DFT results

[DFT-r2SCAN] Pd5IrAg2 in P2/m: lowest optical phonon at the zone centre (negative if imaginary) = 61.72 cm⁻¹
[vdW-DF3-opt1] SiC (carborundum) in P42/mnm, no. 136, -1% strain applied along the [100] axis: volume = 10.8 Å³/atom [lab value: unstrained SiC (24-layer polytype, R3m): volume = 10.37 Å³/atom (diffraction)]
[DFT-HSE06] Cs2AuScH6 in Cm (remark: without LO-TO splitting): highest zone-center phonon = 1945 cm-1
[DFT-HSE06] Mn3FeNi2 in P4/mmm, no. 123 (remark: doubtful: it relaxed to a cell whose proportions differ from the given one's by over 8%): theoretical band gap = 0.00 eV
[DFT (LDA)] KLi2F3 in Immm, no. 71, ε_biax = +1.6% in the (010) plane: lowest optical phonon at the zone centre (negative if imaginary) = 127.3 cm⁻¹
[DFT-PBEsol] ordered Sn0.3Si0.7 in I-4m2, no. 119: volume = 23.8 Å³/atom
[mBEEF] Be6S5O in P31m, +0.8% biaxial strain in the (0001) plane: volume = 13.0 Å³/atom
[HSEsol] ZnHgTi2O6 in R3, no. 146, -1.2% strain applied along the [0001] axis: theoretical smallest direct gap = 4.024 eV
[OFR2] In2Ga2Sb3As in P3m1, no. 156: formation energy = -0.15 eV/atom
[DFT-HSE06] Pb2CuO4 in I4/mmm, no. 139: lowest optical phonon at the zone centre (negative if imaginary) = -64.46 cm⁻¹
[SCAN+rVV10] HfTa2W3C6 in P4mm, no. 99: theoretical band gap = 0.00 eV
[DFT-HSE06] Ag3HF2 in P-3m1, no. 164 (remark: doubtful: it includes the strain energy of another functional's geometry): formation energy = -0.65 eV/atom
[DFT-HSE06] ZnAlAsSe in R3m, -1% biaxial strain in the (0001) plane: theoretical band gap = 2.47 eV
[rSCAN] NaAlAsH in P63mc, no. 186: electron effective mass = 0.34 m_e
[HISS] Rh2Ge in P-62m, no. 189, in the Pd2Ge lattice: density of states within about 0.2 eV of the Fermi level = 0.725 states/eV per atom
[DFT-r2SCAN] K4IClBr2 in I-4, no. 82: lowest optical phonon at the zone centre (negative if imaginary) = 31.53 cm⁻¹, mean electronic relative permittivity = 2.023, long-wavelength refractive index (mean over directions) = 1.422, birefringence (extraordinary less ordinary index) = -0.002
[DFT-HSE06] YCo3B2 in P6/mmm, no. 191: lowest optical phonon at the zone centre (negative if imaginary) = 173.2 cm⁻¹
[MACE-MPA-0 (machine-learned potential)] BaPtGa in P4/nmm, no. 129: formation energy = -0.69 eV/atom
[r²SCAN+SOC] FeB-type hafnium monosilicide: volume = 16.9 Å³/atom [lab value: volume = 16.97 Å³/atom (diffraction)]
[DFT-r2SCAN] Fe2Co3Sn in P-3m1, no. 164: formation energy = -0.10 eV/atom
[PET-MAD-S 1.6 (machine-learned potential)] CsRb2KI4 in Cmmm, no. 65: transverse speed of sound in a polycrystal = 1.300 km/s, elastic Debye temperature = 116.1 K
[WC] CaSrSeTe in R3m: hole mass (harmonic mean over directions) = 0.356 m_e, shear modulus (Hill average) = 27.63 GPa, Young's modulus (Hill average) = 68.72 GPa, elastic constant C11 = 78.29 GPa, elastic constant C12 = 23.70 GPa
[DFT-PBEsol] TiNiIrAl in F-43m, no. 216, pressurized to 8 GPa (remark: without LO-TO splitting): highest zone-center phonon = 340 cm-1
[DFT-r2SCAN] ZrTiPd in P4/nmm, no. 129, ε_biax = +1.6% in the (001) plane: lattice constant a = 3.246 Å, lattice constant c = 10.33 Å, density = 7.493 g/cm³, mean distance to the nearest neighbour = 2.798 Å, shortest distance from Zr to its first shell of neighbours = 2.911 Å, longest distance from Zr to its first shell of neighbours = 3.291 Å